Calculated properties

Within GGA-PBEsol, the (100) surface of TiWO5 (Pmn21) (5.7 Å film) is found to have a specific surface energy of 0.66 J/m².
AlGa5As6 (No. 157) was studied in MS2, where its V/N equals 23.0 Å3/atom.
A sheet of 3R-MoTe2 (R3m) (3 layers) was studied in HSE06@PBE, where its computed bandgap energy equals 1.35 eV. In experiments on MoTe2 (phase not stated), the optical gap is 1.1 eV (monolayer, approximate optical transition energy).
Within GGA-PBEsol, zinc incorporated on the silicon sublattice (ZnSi) in NiSi2 (nickel disilicide) (No. 71) ((110)-oriented, in-plane biaxial strain of +2%, 1 of 16 sites doped) is found to have a unit-cell edge length a of 3.744 Å, a length of lattice vector b of 3.887 Å, a length of lattice vector c of 5.497 Å, an average nearest-neighbor distance at the 4-coordinate dopant site of 2.421 Å and a volume change per atom of -0.119 %.
TiNiGa(10-10) surface (No. 189) (slab thickness = 17.4 Å) was studied in r²SCAN (remark: doubtful: it includes the strain energy of another functional's geometry), where its specific surface energy equals 2.36 J/m².
cubic barium stannate was studied in MACE-MPA-0 (machine-learned potential), where its longitudinal acoustic velocity (polycrystalline average) equals 5.945 km/s, its v_t (polycrystal) equals 3.470 km/s and its elastic Debye temperature θ_D equals 468.3 K. As measured, it has a longitudinal speed of sound of 6150 m/s, or 6.15 km/s (cubic perovskite), a transverse speed of sound of 3333 m/s (cubic perovskite) and a Debye temperature of 522 K (polycrystal, 95% dense, from elastic constants, ultrasonic pulse-echo sound speeds).
Within GGA-PBEsol, Mg4SSe3(11-20) surface (No. 187) (slab thickness = 8.9 Å) is found to have a specific surface energy of 0.45 J/m².
A neutral Li vacancy (12-fold site) in Li15Si4 (I-43d) (38-atom cell, Li-rich) was studied in rSCAN (remark: doubtful: it includes the strain energy of another functional's geometry), where its E_form equals 1.62 eV.
ZnCdSe2(11-20) surface (No. 160) (slab thickness = 8.3 Å) was studied in LDA, where its ionization potential equals 5.92 eV.
Gallium incorporated on the silicon sublattice (GaSi) in fluorite-type cobalt disilicide (No. 225) (substituted fraction x = 1/16) was studied in GGA-PBE (remark: doubtful: it includes the strain energy of another functional's geometry), where its ΔE_sub equals 0.73 eV.
LaLuO3 (lanthanum lutetium oxide) (No. 11) was studied in GGA-PBEsol, where its average distance d_avg from Lu to the 7 nearest atoms equals 2.332 Å.
Within WC, Sc4InGa2AlN8 (No. 8) is found to have an average electron effective mass of 0.39 m_e.
The (100) surface of LaNiAlSb (Pmn21) (4.2 Å film) was studied in GGA-PBE, where its DOS within ~0.2 eV of E_F equals 0.852 states/eV per atom.
The (111) facet of Cr (chromium) (No. 229) (slab thickness = 5.7 Å) was studied in AM05 (remark: doubtful), where its work function equals 3.63 eV. When Cr (Im-3m) is measured, the work function is 4.38 eV (mean of literature values, contact potential).
Within LDA, a thin film exposing the (100) face of InGaAlAs3 (film thickness ca. 8 Å, Miller indices {100} in the underlying tetragonal lattice, P substitution at the outermost As positions) is found to have an EA of 4.19 eV.
GeSiO4(110) surface (No. 20) (slab thickness = 10.2 Å) was studied in HSE06@PBE, where its ionization potential equals 9.74 eV.